When OSe5Sr2Zr2 in Amm2 (under 1.5 GPa) is calculated with DFT (PBE), the d_max from Sr to its first coordination shell is 3.590 angstrom and the volumetric change is -5.019 %. When hexagonal Li3P in P63/mmc is calculated with CHGNet 0.3.0 (machine-learned potential) (remark: without LO-TO splitting), the highest Γ-point phonon frequency is 433 cm^-1. When BaAl2TiO6 in R32 is calculated with DFT (PBEsol), the hole effective mass mh* harmonically averaged over directions is 0.959 m_e. We ran DFT (PBEsol) on Ag2Sb in R-3m and found that its density of states N(E) averaged over approximately EF ± 0.2 eV is 0.293 states/eV per atom, its ⟨vF⟩ is 11.12 10⁵ m/s, its orientationally averaged unscreened plasma frequency is 7.618 eV, its in-plane Drude plasma frequency is 8.140 eV, its c-axis Drude plasma frequency is 6.448 eV and its (ρλ)_avg over directions is 10.81 10⁻¹⁶ Ω m². We ran DFT-LDA on In2Te3 in Cc and found that its average of the 4 shortest interatomic distances from the In site is 2.793 angstrom. We ran SCAN on TaNbN2 in P4/mmm (remark: doubtful: it includes the strain energy of another functional's geometry) and found that its heat of formation is -1.0 eV atom⁻¹. Experimentally, Bi2CaMn (P4/nmm) has a volume of 28.05 Å³/atom (diffraction). When Bi2CaMn in P4/nmm is calculated with PET-OMat-S (machine-learned potential) (remark: not the ground state), the volume per atom is 28 A^3/atom. When MoNbW2 in Imm2 (+3.6% shear, axes [001] and [100]) is calculated with PET-OMAD-S (machine-learned potential), the strain energy Es is 5.547 meV per atom and the stress in shear is 3.113 GPa. In experiments on LuO4V (zircon-type, I41/amd), the density is 6.266 g/cm³ (single crystal, 296 K, X-ray density, single-crystal X-ray diffraction). We ran DFT (PBEsol) on scheelite-type LuO4V and found that its lattice parameter a is 4.963 angstrom, its c lattice constant is 10.95 angstrom, its crystal density is 7.138 g/cm^3 and its mean nearest-neighbour (NN) spacing is 1.822 angstrom. When Ba3NAs in Pm-3m (-0.5% uniaxial strain along [111]) is calculated with r2SCAN meta-GGA (remark: doubtful: two programs disagree under PBEsol), the volume per atom is 32 A^3/atom. When LuTl3 in Pm-3m (lattice parameters set to LaTl3 values) is calculated with DFT (PBE), the mean nearest-neighbour (NN) spacing is 3.465 angstrom and the average of the 12 shortest interatomic distances from the Lu site is 3.465 angstrom. When cotunnite (Cl2Pb) (+0.75% equibiaxial strain in (010)) is calculated with DFT (PBE), the hole effective mass mh* harmonically averaged over directions is 2.807 m_e, the strain energy Es is 0.242 meV per atom and the mean in-plane normal stress in the tension-positive convention is 0.179 GPa. We ran r2SCAN meta-GGA on TaTi in Cmmm and found that its density of states N(E) averaged over approximately EF ± 0.2 eV is 1.706 states/eV per atom and its ⟨vF⟩ is 3.574 10⁵ m/s. Measurements on unstrained CSi (3C, F-43m) find a hole mass of 0.45 m_e. When zinc blende CSi (-0.75% axial strain in the [110] direction) is calculated with WC, the hole effective mass mh* harmonically averaged over directions is 0.486 m_e. When Pd2PtSi4Ti in Pm is calculated with DFT (PBE) (remark: doubtful: it relaxed to a cell whose proportions differ from the given one's by over 8%; without LO-TO splitting), the highest Γ-point phonon frequency is 384 cm^-1. In experiments on TeZn (F-43m), the shear modulus is 23 GPa (polycrystal, 298 K) and the Young's modulus is 60 GPa (polycrystal, 298 K). When hexagonal TeZn in P63mc is calculated with Stillinger-Weber (force field), the GH is 20.11 GPa, the Hill Young's modulus EH is 53.35 GPa, the elastic constant C11 is 79.44 GPa, the elastic constant C12 is 38.50 GPa, the elastic constant C13 is 35.95 GPa and the elastic constant C33 is 81.79 GPa. When Cd3Mg3O8Zn2 in Pmm2 (-1.5% equibiaxial strain in (001)) is calculated with r2SCAN meta-GGA, the d_max from Mg to its first coordination shell is 2.258 angstrom and the lattice strain Δd/d0 of the (001) planes is 1.280 %. When a freestanding sheet of MoSSe3W is calculated with DFT (PBEsol) (remark: doubtful), the electron affinity (EA) is 3.7 eV. When Os2Se3Te in P3m1 is calculated with optB86b-vdW, the density of states N(E) averaged over approximately EF ± 0.2 eV is 0.738 states/eV per atom. We ran PBE+U on F7KMnZr in Cmcm and found that its net magnetization is 0.5 μ_B/atom. We ran DFT (PBE) on O5TaV in P2/m (remark: doubtful: it relaxed to a cell whose proportions differ from the given one's by over 8%) and found that its theoretical band gap is 0.9 eV. We ran PET-OMat-S+D3(BJ) (machine-learned potential) on Ag2As2Ce in P-3m1 (-0.5% equibiaxial strain in (10-10)) and found that its min. optical phonon freq. at Γ (imag. as negative) is 79.29 cm^-1. When AlCoCuTi in P4mm (+1.6% equibiaxial strain in (001)) is calculated with DFT (PBEsol), the lattice parameter a is 2.854 angstrom, the c lattice constant is 6.311 angstrom, the crystal density is 6.373 g/cm^3, the mean nearest-neighbour (NN) spacing is 2.510 angstrom, the min. Co–1NN distance is 2.498 angstrom and the d_max from Co to its first coordination shell is 2.512 angstrom. We ran PBEsol+D3 on a freestanding sheet of GaSe and found that its min. optical phonon freq. at Γ (imag. as negative) is 54.70 cm^-1.